SbBN2 in #187
functional: HSEsol
calculated band gap: 0.00 eV

indium(III) arsenide in #205
functional: LDA (VWN)
calculated band gap: 0.00 eV
experiment: InAs (zincblende, F-43m): band gap 0.35 eV (298 K, direct)

Hf2GeSiO8 in I-4
functional: HSE06@PBE
calculated band gap: 6.57 eV

lithium indium oxide in #166
functional: GW (G₀W₀@PBE)
calculated band gap: 3.88 eV
experiment: LiInO2 (I41/amd): optical gap 4.0 eV (from a Tauc plot, at an unstated temperature, by diffuse reflectance, on a powder)

tantala in #139
functional: LDA
calculated band gap: 1.53 eV
experiment: Ta2O5 (phase not stated): band gap 3.9 eV

Zr3TiN2 in Pm, -1.2% biaxial strain in the (010) plane
functional: rev-vdW-DF2
calculated band gap: 0.00 eV

KBiO2 in #166
functional: HSE06@PBE
calculated band gap: 1.84 eV

ordered Cd0.25Zn0.75Te in #160
functional: PW91
calculated band gap: 0.70 eV

Li16Sb2N8O in #148, at 6 GPa
functional: PBE0@PBE
calculated band gap: 4.58 eV

A-type Y2O3 in P-3m1, +4.5% shear strain between [11-20] and [0001]
functional: HSE06@PBE
calculated band gap: 5.93 eV
experiment: unstrained Y2O3 (bixbyite, Ia-3): band gap 5.5 eV

CoNiSi4 in #12, +3% (001) biaxial strain
functional: r²SCAN
calculated band gap: 0.00 eV

vanadium(V) oxide in #2
functional: PBE0
calculated band gap: 4.12 eV
experiment: V2O5 (Pmmn): optical gap 2.31 eV (powder, diffuse reflectance)

Sb2SeTe2, two-dimensional crystal, strained -3% along both in-plane axes
functional: PBEsol
calculated band gap: 0.86 eV

marcasite iron(II) disulfide
functional: HSE06
calculated band gap: 2.03 eV

Ti2TaVSi4 in #47, +0.75% strain applied along the [010] axis
functional: WC
calculated band gap: 0.00 eV

Ge2Si in #156
functional: r²SCAN
calculated band gap: 0.74 eV

HgZn2Sn in #216, at 2 GPa
functional: PBEsol
calculated band gap: 0.00 eV

ordered BaZr0.5Ti0.5O3 in #123, +0.8% strain applied along the [001] axis
functional: HSE06
calculated band gap: 3.63 eV
experiment: unstrained BaZr0.5Ti0.5O3 (alloy, Pm-3m): band gap 3.3 eV (diffuse reflectance)

Y6GaAlN8 in C2/m
functional: B3LYP+D3(BJ)
calculated band gap: 1.98 eV

wurtzite-derived zinc silicon nitride, +2% (010) biaxial strain, out-of-plane dimension fixed
functional: PBEsol
calculated band gap: 2.87 eV

Pd2NiZn in #25
functional: LDA
calculated band gap: 0.00 eV

Cs2PtH3F3 in #42
functional: LDA
calculated band gap: 2.27 eV

In2YAlN4 in Pm
functional: LDA
calculated band gap: 0.40 eV

ordered Cd0.5Hg0.25Zn0.25Te in #156
functional: r²SCAN
calculated band gap: 0.66 eV